| Crystal | Symmetry | Case | measured | Theory | Remark | Result |
|---|---|---|---|---|---|---|
| body-centered cubic molybdenum | - | - | volume 15.57 Å³/atom (diffraction) | DFT (LDA) | - | cell volume per atom 15 Å^3/atom |
| GaNi3Mg2 | R-3m | +3% strain applied along the [1-100] axis | - | DFT (LDA) | - | electronic density of states near the Fermi level (within about 0.2 eV) 0.456 states/eV per atom; energy relative to the unstrained structure 6.859 meV atom⁻¹; axial stress under uniaxial loading (tensile positive) 5.550 GPa |
| TiWRu2 | P4/mmm | +1.5% biaxial strain in the (001) plane | - | DFT-PBEsol | - | a-axis length 3.001 angstrom; lattice constant c 6.450 angstrom; crystallographic density D_x 12.40 g/cm^3; avg. NN distance r_NN 2.635 angstrom; shortest W–X distance (X in the first shell) 2.729 angstrom; maximum first-shell bond length around tungsten 3.225 angstrom |
| AlCuAgPt | Pmmm | +0.8% strain applied along the [010] axis | - | DFT (r2SCAN) | - | electronic density of states near the Fermi level (within about 0.2 eV) 0.336 states/eV per atom; average Fermi velocity 7.864 10⁵ m/s; energy relative to the unstrained structure 0.035 meV atom⁻¹; axial stress under uniaxial loading (tensile positive) 0.564 GPa |
| PbGe3Te4 | Cmmm | - | - | MACE-MPA-0 (machine-learned potential) | - | cell volume per atom 29 Å^3/atom |
| lacunar spinel AlV4S8 | F-43m | - | - | DFT-PBE | - | electronic density of states near the Fermi level (within about 0.4 eV) 0.406 states/eV per atom; spin polarization P close to the Fermi level -27.91 %; maximum local spin moment 1.207 μB |
| VMnP2S6 | C2 | - | - | DFT-PBE | - | maximum local spin moment 4.169 μB |
| MoNbS2Se2 | P3m1 | - | - | optB88-vdW | - | cell volume per atom 20 Å^3/atom |
| MoWS2Te2 | P-6m2 | -3% strain applied along the [1-100] axis | - | DFT (r2SCAN) | - | calculated electronic band gap 0.0 eV |
| Ta2HfCaO8 | P2 | -0.8% strain applied along the [001] axis | - | HSE06@PBE | - | calculated electronic band gap 6.0 eV |
| CsCl-type CsI | Pm-3m | -3.6% biaxial strain in the (110) plane | unstrained CsI (Pm-3m): highest zone-centre phonon 63.7 cm⁻¹ (give or take 1.7) | DFT-PBEsol | without LO-TO splitting | highest-frequency Γ mode without LO–TO splitting 80 cm-1 |
| Al3InEu2 | R-3m | - | - | DFT-PBEsol | - | maximum local spin moment 6.543 μB |